Computed values

According to r²SCAN+rVV10, monoclinic thallium molybdate in C2, no. 5 has an enthalpy of formation of -1.68 eV atom⁻¹.
According to r2SCAN meta-GGA, tetragonal KNa2NbO4 (potassium sodium niobium oxide) in I-42m, no. 121 has an enthalpy of formation of -2.42 eV atom⁻¹.
At the r²SCAN+rVV10 level, tetragonal Sc2AlSi2 (scandium aluminum silicide) in P4/mbm, no. 127 shows an enthalpy of formation of -0.76 eV atom⁻¹.
At the r2SCAN meta-GGA level, Ta2BP in P63/mmc shows an enthalpy of formation of -0.93 eV atom⁻¹.
According to r²SCAN+rVV10, monoclinic CsSbSe2 in C2/c, no. 15 has an enthalpy of formation of -0.81 eV atom⁻¹.
According to r2SCAN meta-GGA, hexagonal NaSb3F10 in P63, no. 173 has an enthalpy of formation of -2.59 eV atom⁻¹.
According to r2SCAN meta-GGA, orthorhombic CsRb2(BH4)3 in Imm2, no. 44 has an enthalpy of formation of -0.44 eV atom⁻¹.
At the r2SCAN meta-GGA level, SrCaAs2O7 in P21/c shows an enthalpy of formation of -2.27 eV atom⁻¹.
At the r2SCAN meta-GGA level, trigonal Ag5AlO2 (silver aluminum oxide) in P-3m1, no. 164 shows an enthalpy of formation of -1.07 eV atom⁻¹.
According to r2SCAN meta-GGA, orthorhombic Sr7Ge2Te2S7 in Pmn21, no. 31 has an enthalpy of formation of -1.90 eV atom⁻¹.
According to r2SCAN meta-GGA, cubic calcium chloride iodide in P213, no. 198 has an enthalpy of formation of -2.27 eV atom⁻¹.
According to DFT (PBEsol), rhombohedral KNaB2O4 in R32, no. 155 has an enthalpy of formation of -2.29 eV atom⁻¹.
At the r2SCAN meta-GGA level, Pd3CdTl2 in P6/mmm (no spin) shows an enthalpy of formation of -0.27 eV atom⁻¹.
At the r2SCAN meta-GGA level, tetragonal KW2O6 (potassium tungsten oxide) in P4/mmm, no. 123 shows an enthalpy of formation of -2.34 eV atom⁻¹.
At the r²SCAN+rVV10 level, tetragonal Ti2Nb2Hg intermetallic in I4/mmm, no. 139 shows an enthalpy of formation of -0.11 eV atom⁻¹.
According to DFT (PBEsol), tetragonal TiSnTe (titanium tin telluride) in P4/nmm, no. 129 has an enthalpy of formation of -0.47 eV atom⁻¹.
According to DFT (PBEsol), rhombohedral Hg2TaVS4 (mercury tantalum vanadium sulfide) in R3m, no. 160 has an enthalpy of formation of -0.77 eV atom⁻¹.
At the r²SCAN+rVV10 level, L12 PtCu3 shows an enthalpy of formation of -0.15 eV atom⁻¹. In the lab, it shows a formation enthalpy of -43.2 kJ/mol.
According to r²SCAN+rVV10, triclinic Li3Sn2Cl7 (lithium tin chloride) in P1, no. 1 has an enthalpy of formation of -1.65 eV atom⁻¹.
According to r²SCAN+rVV10, hexagonal K2Hg2I (potassium mercury iodide) in P63/mmc, no. 194 has an enthalpy of formation of -0.75 eV atom⁻¹.
At the r²SCAN+rVV10 level, monoclinic KBSe2 in C2/c, no. 15 shows an enthalpy of formation of -0.71 eV atom⁻¹.
According to r2SCAN meta-GGA, orthorhombic Mg2Tl intermetallic in Pnma, no. 62 has an enthalpy of formation of -0.06 eV atom⁻¹.
At the HSE06+D3 level, monoclinic Zr3Po3Cl14 in P2, no. 3 shows an enthalpy of formation of -1.58 eV atom⁻¹.
According to r²SCAN+rVV10, hexagonal hydrogen chloride in P63/m, no. 176 has an enthalpy of formation of -0.61 eV atom⁻¹.